According to r2SCAN, ZnAl2GeSb4 (I-42m, tetragonal) (temperature: 300) has a lattice thermal conductivity along c at 300 K by the Boltzmann equation in r2SCAN of 26.69 W/(m K).
According to r2SCAN+rVV10, Li6Cu2ZnGe3 (Imm2) has a least plasma energy over polarisations of 5.51 eV, a ratio of the second-greatest to the greatest of the three principal plasma energies of 0.97, a share of sunlight that a flat surface absorbs of 37 %, a transmittance of daylight through a film 10 nm thick of 85 %, a plasmonic quality −ε1/ε2 at 633 nm of 0.83 and a reflectance at 633 nm of 41 %.
According to r2SCAN, dinickel silicide (P-62m, hexagonal) has a spin polarisation of the current, negative for the minority spin of 0.00 %, a lowest plasma frequency of any direction of 3.57 eV, a highest plasma frequency of any direction of 4.80 eV, a resistivity times mean free path of 14.8 10⁻¹⁶ Ω m², a resistivity times mean free path, along the best axis of 9.5 10⁻¹⁶ Ω m² and a resistivity times mean free path, along the worst axis of 20.4 10⁻¹⁶ Ω m².
At the r2SCAN level, Sc2NS (R-3m) shows a spin polarisation of the current, negative for the minority spin of 0.00 %, a lowest plasma frequency of any direction of 3.37 eV, a highest plasma frequency of any direction of 4.73 eV, a resistivity times mean free path of 14.5 10⁻¹⁶ Ω m², a resistivity times mean free path, along the best axis of 12.3 10⁻¹⁶ Ω m² and a resistivity times mean free path, along the worst axis of 22.6 10⁻¹⁶ Ω m².
According to Boltzmann equation in PET-MAD, on a structure that the potential relaxed and DFT didn't, Na2Cd3TiO6 (Fddd, orthorhombic) (temperature: 300) has a mean width of the phonons, as a share of their frequency, at 300 K by the Boltzmann equation in a learned potential of 13.26 %.
According to r2SCAN+rVV10, LaTh4GaAs4 (I4/m, tetragonal) has a net moment of 0.0 μB per atom.
At the r2SCAN level, the (001) surface of AlSnF5 (P21) shows a surface energy of 0.2 J/m².
At the r2SCAN level, ordered Sn0.5Ge0.5 (10-10) (P63mc, hexagonal) shows a surface energy of 0.7 J/m².
According to r2SCAN+rVV10, BaB2Se6 (Cmce, orthorhombic) has a bulk modulus of 31 GPa.
According to r2SCAN with independent particles and HSE06's gap, at 775 nm, SrLaZrTaO4N2 (P21, monoclinic) (gap: HSE06, wavelength: 775, thickness: 500) has a refractive index at 775 nm, if that lies below the direct gap of 2.40 and a birefringence at 775 nm, if that lies below the direct gap of 0.060.
According to PBE0, Sr2GaNbO6 (Fm-3m, cubic) has a calculated band gap of 5.7 eV. When Sr2GaNbO6 (I4/m) is measured, the band gap is 3.8 eV (powder, diffuse reflectance).
At the HSE06 level, karrooite (MgTi2O5) (Cmcm) shows a calculated band gap of 4.5 eV. Measurements on MgTi2O5 (Cmcm) find a band gap of 3.4 eV (pseudobrookite).
At the Boltzmann equation in PET-MAD, on a structure that the potential relaxed and DFT didn't level, BaGa2As2 (P63/mmc, hexagonal) (temperature: 300) shows a share of the lattice thermal conductivity that is tunnelling between modes at 300 K by the Boltzmann equation in a learned potential of 3.00 %, a share of the heat-carrying phonons' scattering that is by four-phonon collisions at 300 K by the Boltzmann equation in a learned potential of 6.0 %, a free path beyond which half of the heat is carried at 300 K by the Boltzmann equation in a learned potential of 30.0 nm, a lattice thermal conductivity along a at 300 K by the Boltzmann equation in a learned potential of 5.21 W/(m K), a lattice thermal conductivity along b at 300 K by the Boltzmann equation in a learned potential of 5.21 W/(m K) and a lattice thermal conductivity along c at 300 K by the Boltzmann equation in a learned potential of 4.10 W/(m K).
According to Boltzmann equation in r2SCAN, Ba6Cu3Sn3SbTe16 (R3c, rhombohedral) (temperature: 300) has a mean lattice thermal conductivity at 300 K by the Boltzmann equation in r2SCAN of 0.44 W/(m K), a lattice thermal conductivity in its worst direction at 300 K by the Boltzmann equation in r2SCAN of 0.41 W/(m K), a ratio of the best direction's lattice thermal conductivity to the worst's at 300 K by the Boltzmann equation in r2SCAN of 1.19, a mean width of the phonons, as a share of their frequency, in r2SCAN at 300 K of 5.2 % and a share of the lattice thermal conductivity that is tunnelling between modes in r2SCAN at 300 K of 36 %.
According to r2SCAN, CuAu-ordered copper aluminum disulfide has an energy of formation of -1.0 eV per atom.
At the r2SCAN level, KZnGaSi3As2Se (P3m1, trigonal) shows a bulk modulus of 55 GPa.
At the r2SCAN+U level, Cu5O6 (P2/m, monoclinic) shows a net moment of 0.0 μB per atom.
At the r2SCAN level, Ti5Sn2H8 (P4/mmm) (remark: the magnetic order is undecided) shows a largest atomic moment of 0.23 μB, a magnetisation of 0.00 T, a size of the spin polarisation at Fermi level of 0.00 % and a lead of parallel spins over the best other order of -2 meV per magnetic atom.
At the r2SCAN+U, with PBEsol+U's ε∞ level, CuFe2InSe4 (I-42m, tetragonal) shows a highest vibration at Γ, with the longitudinal shift of 241 cm⁻¹ and a largest principal refractive index of 3.15.
According to r2SCAN, DyTaN2S (P3m1) (remark: 4f moments left out) has a net moment of 0.0 μB per atom.
According to r2SCAN, the (10-11) surface of Mg4InAsSe4 (R3m) (remark: may be polar) has a surface energy of 0.6 J/m².
According to r2SCAN, Fe2CoNi (103) (Pmmm, orthorhombic) has a work function of 4.4 eV.
At the PBEsol level, Mg10N (P-3m1, trigonal) shows a phonon-limited resistivity at 300 K along the best direction of 6.92 μΩ cm, a ratio of the highest to the lowest resistivity by direction of 3.46, a phonon-limited resistivity at 77 K by Ziman's formula of 1.17 μΩ cm, a rise of the phonon-limited resistivity with temperature at 300 K of 0.379 % per K, a Drude lifetime of the electrons at 300 K of 19.4 fs and a plasma energy in PBEsol of 5.28 eV.
At the r2SCAN+rVV10 level, MgBeS2 (Pna21, orthorhombic) shows a net moment of 0.0 μB per atom.
According to r2SCAN, Ca2CuN (Cmcm, orthorhombic) has a volume of 19 Å³ per atom.
According to r2SCAN+U, Cu3CoRh2O6 (P-3m1, trigonal) has a net moment of 0.0 μB per atom.
According to r2SCAN+rVV10, the (114) surface of SnTe3 (P4/mmm) has a surface energy of 0.3 J/m².
According to HSE06 with spin-orbit coupling where it matters, over all directions, Y2ZnGaGeAsO2 (R3m, rhombohedral) has a mean electron mass of 0.41 electron masses.
According to r2SCAN, the (001) surface of CdZn3Sb8 (C2) has an ionization potential of 4.3 eV.
According to r2SCAN, Sr6TeO6F6 (R-3) has a bulk modulus of 86 GPa.
According to G₀W₀@r2SCAN, Ba2HfNbO6 (Fm-3m, cubic) (start: r²SCAN) has a quasiparticle weight Z at the Fermi level by G0W0 from r2SCAN of 0.58, a narrowing of the bands at the Fermi level by G0W0 from r2SCAN of 9 % and an occupied bandwidth by G0W0 from r2SCAN of 0.55 eV.
According to G₀W₀@r2SCAN, BaNb4O6 (P4/mmm, tetragonal) has a narrowing of the bands at the Fermi level by G0W0 from r2SCAN of -1 %, an occupied bandwidth by G0W0 from r2SCAN of 8.91 eV and a quasiparticle weight Z at the Fermi level by G0W0 from r2SCAN of 0.66.